When cubic Laves phase GdRh2 is calculated with rev-vdW-DF2, the cell volume per atom is 18 Å3/atom.
We ran revTPSS on InBr (Cmcm) and found that its cell volume per atom is 31 Å3/atom. In the lab, it shows a volume of 32.67 Å³/atom (diffraction).
When TiRh3 (Pm-3m) is calculated with OFR2, the cell volume per atom is 14 Å3/atom. Experimentally, TiRh3 (Pm-3m) has a volume of 13.96 Å³/atom (diffraction).
We ran rev-vdW-DF2 on La3CuGeSe7 (P63) and found that its cell volume per atom is 25 Å3/atom. In the lab, La3CuGeSe7 (P63) shows a volume of 25.46 Å³/atom (diffraction).
We ran r²SCAN+rVV10 on rock-salt ThC (Fm-3m) and found that its cell volume per atom is 19 Å3/atom.
When alamosite (PbSiO3) is calculated with RPBE, the cell volume per atom is 17 Å3/atom. In experiments on PbSiO3 (P2/c), the volume is 14.79 Å³/atom (diffraction).
We ran DFT (LDA) on K2O2 (Cmce) and found that its cell volume per atom is 17 Å3/atom. In experiments on it, the volume is 19.10 Å³/atom (diffraction).
We ran r²SCAN+D4 on cubic ZrC and found that its cell volume per atom is 13 Å3/atom. In experiments on it, the volume is 12.98 Å³/atom (298 K, diffraction).
When orthoferrite SmFeO3 is calculated with AM05, the cell volume per atom is 11 Å3/atom. Experiment gives SmFeO3 (Pnma) a volume of 11.63 Å³/atom (diffraction).
When In4(P2S6)3 (P21/c) is calculated with r²SCAN+D4, the cell volume per atom is 23 Å3/atom. As measured, it has a volume of 22.39 Å³/atom (diffraction).
When rock-salt CrN (Fm-3m) is calculated with HSE06+D3, the cell volume per atom is 9 Å3/atom. Experiment gives CrN (Fm-3m) a volume of 8.92 Å³/atom (diffraction).
We ran HSE06+D3 on Cr5Ge3 (I4/mcm) and found that its cell volume per atom is 15 Å3/atom.
We ran DFT-PBE on cubic Laves phase HfMo2 and found that its cell volume per atom is 18 Å3/atom. Measurements on it find a volume of 17.90 Å³/atom (diffraction).
When L12 ErPt3 is calculated with LAK, the cell volume per atom is 18 Å3/atom. When it is measured, the volume is 16.63 Å³/atom (diffraction).
When LaFe4Sb12 (Im-3) is calculated with vdW-DF-cx, the cell volume per atom is 22 Å3/atom.
When Heusler LiPd2Ge (Fm-3m) is calculated with DFT-r2SCAN, the cell volume per atom is 14 Å3/atom.
We ran DFT-PBEsol on CdI2-type TiCl2 and found that its cell volume per atom is 20 Å3/atom.
We ran r²SCAN+rVV10 on Ba3Tb2P4S16 (Pbcn) and found that its cell volume per atom is 25 Å3/atom. In the lab, it shows a volume of 24.74 Å³/atom (293 K, diffraction).
We ran BEEF-vdW on sulvanite Cu3NbS4 (P-43m) and found that its cell volume per atom is 22 Å3/atom. In the lab, it shows a volume of 20.80 Å³/atom (294 K, diffraction).
We ran PET-OMATPES (a learned potential that was trained on r²SCAN), at its own relaxed structure and not DFT's on A15 V3Si and found that its cell volume per atom is 13 Å3/atom. Experiment gives V3Si (Pm-3n) a volume of 13.30 Å³/atom (diffraction).
When Tl3TaS4 (I-43m) is calculated with rev-vdW-DF2, the cell volume per atom is 28 Å3/atom. Experimentally, it has a volume of 28.20 Å³/atom (diffraction).
We ran rev-vdW-DF2 on KPb2Cl5 (P21/c) (remark: it relaxed far from the starting structure) and found that its cell volume per atom is 27 Å3/atom. As measured, KPb2Cl5 (P21/c) has a volume of 27.44 Å³/atom (diffraction).
When Na2CdSnS4 (C2) is calculated with revPBE+D3 (remark: it relaxed far from the starting structure), the cell volume per atom is 21 Å3/atom.
We ran rVV10 on CsCl-type PdIn and found that its cell volume per atom is 19 Å3/atom.